When CdAs2 (I4122) (+1% biaxial strain in the (001) plane) is calculated with PW91 (remark: doubtful: the gap is so narrow that the bands may be crossed or inverted), the calculated direct band gap is 0.694 eV.
In experiments on MgZnO2 (alloy, P63mc), the band gap is 4.5 eV (film). We ran HSE06@PBE on MgZnO2 (P3m1) (+3% biaxial strain in the (0001) plane, other dimensions held) and found that its calculated direct band gap is 3.388 eV.
Experimentally, SiC (3C, F-43m) has a smallest direct gap of 6.0 eV (298 K). When 2H-SiC (P6₃mc, No. 186) (wurtzite input cell) is calculated with HSE06@PBE, the calculated direct band gap is 5.063 eV.
Experiment gives GaP (P63mc) a band gap of 2.19 eV (nanostructure, film, 10 K, photoluminescence excitation). We ran WC on wurtzite GaP (P6₃mc, No. 186) and found that its calculated direct band gap is 1.274 eV.
As measured, Bi2 Te3 (R-3m) has a smallest direct gap of 0.18 eV. We ran GW (G0W0@PBEsol) on Bi2 Te3 (R3̄m, No. 166) and found that its calculated direct band gap is 0.452 eV.
When cubic perovskite CsCdF₃ (cell parameters taken from CsHgF₃) is calculated with HSE06, the calculated direct band gap is 6.256 eV.
When a 2D slab of Pt1 S4 Sn1 (in-plane strain: +1%, biaxial) is calculated with LDA, the calculated direct band gap is 1.631 eV.
When Cd1 O8 W2 Zn1 (P2, No. 3) ([001], [010] shear strain component = +4.5%) is calculated with HSE06@PBE, the calculated direct band gap is 4.786 eV.
When Ca1 Hf1 La2 O6 (P2₁/c, No. 14) (cell parameters taken from SrLa₂HfO₆) is calculated with PBEsol, the calculated direct band gap is 4.437 eV.
We ran HSE06@PBE on AsGaAl2N4 (Pm) and found that its calculated direct band gap is 2.084 eV.
Measurements on Al1 Cl4 Cu1 (P-42c) find an optical gap of 4.39 eV (powder, diffuse reflectance). We ran HSE06 on Al1 Cl4 Cu1 (P2/m, No. 10) and found that its calculated direct band gap is 3.661 eV.
Measurements on SiO2 (P42/mnm) find an optical gap of 8.75 eV (single crystal, 290 K, optical absorption threshold). We ran SCAN on alpha-quartz SiO2 (P3221) and found that its calculated direct band gap is 6.747 eV.
We ran GW (G0W0@PBE) on Al2 Ga1 Sb3 (P3m1, No. 156) (+2.4% axial strain in the [0001] direction) and found that its calculated direct band gap is 0.791 eV.
Experiment gives Bi2S3 (Pnma) a smallest direct gap of 1.7 eV (electrodeposited film). When Bi2S3 (R-3m) is calculated with HSE06@PBE, the calculated direct band gap is 1.062 eV.
We ran BLYP on Ge1 O4 Si1 (P2, No. 3) and found that its calculated direct band gap is 4.535 eV.
Experiment gives Al1 Ga1 O3 (alloy, R-3c) a band gap of 6.45 eV (film, XPS energy-loss onset). We ran PBE0@PBE on Al1 Ga1 O3 (Cm, No. 8) (-1.6% (100) biaxial strain) and found that its calculated direct band gap is 6.012 eV.
When BaAl2ZrO6 (R32) is calculated with PW91, the calculated direct band gap is 3.072 eV.
We ran PBEsol on F2 O9 Pb2 Ti4 (C2/m, No. 12) and found that its calculated direct band gap is 2.644 eV.
When half-Heusler LiZnP (+0.75% axial strain in the [110] direction) is calculated with GW (G0W0@PBE), the calculated direct band gap is 2.388 eV.
We ran HSE06@PBE on Ge1 N4 Si2 (Pm, No. 6) and found that its calculated direct band gap is 5.305 eV.
We ran HSE06@PBE on ilmenite-type ZnSiO₃ and found that its calculated direct band gap is 5.613 eV.
When Ga2 Mg1 S2 Se2 (C2, No. 5) is calculated with HSE06@PBE, the calculated direct band gap is 3.238 eV.
We ran HSE06@PBE on N2 O1 Si2 (Cmc2₁, No. 36) (biaxially strained by -4.5% in the (001) plane, cell otherwise fixed) and found that its calculated direct band gap is 7.360 eV.
When Hf2 La1 O7 Sc1 (C2, No. 5) (cell parameters taken from YScHf₂O₇) is calculated with PBEsol, the calculated direct band gap is 4.302 eV.
When N8 Si1 Y6 Zn1 (Pm, No. 6) is calculated with PBEsol, the calculated direct band gap is 1.247 eV.
In the lab, unstrained O4 Ti1 Zr1 (alloy, Pbcn) shows a band gap of 3.65 eV (diffuse reflectance at room temperature). We ran LDA on O4 Ti1 Zr1 (Cm, No. 8) (+0.8% axial strain in the [010] direction) and found that its calculated direct band gap is 3.272 eV.
In the lab, unstrained Cd1 Se2 Zn1 (alloy, F-43m) shows a band gap of 2.1 eV (experimental value quoted from Adachi's 2009 compilation). We ran HSE06@PBE on Cd1 Se2 Zn1 (Cm, No. 8) (-0.8% (001) biaxial strain) and found that its calculated direct band gap is 1.791 eV.
When Ba1 Hf1 O6 Sr1 Ti1 (Pmmm, No. 47) (-1% (100) biaxial strain) is calculated with HSE03, the calculated direct band gap is 3.799 eV.
We ran LDA on ScAlO3 (I4/mcm) and found that its calculated direct band gap is 2.681 eV.
We ran PBEsol on Hf1 O8 Sn3 (Pmmm, No. 47) (under 1.5 GPa) and found that its calculated direct band gap is 1.086 eV.
When a 2D slab of Bi1 Sb5 Te9 is calculated with PBE0@PBE, the calculated direct band gap is 1.744 eV.
We ran r2SCAN on O6 Pb1 Sr1 Ti2 (Pmm2, No. 25) (+2.4% (100) biaxial strain) and found that its calculated direct band gap is 2.551 eV.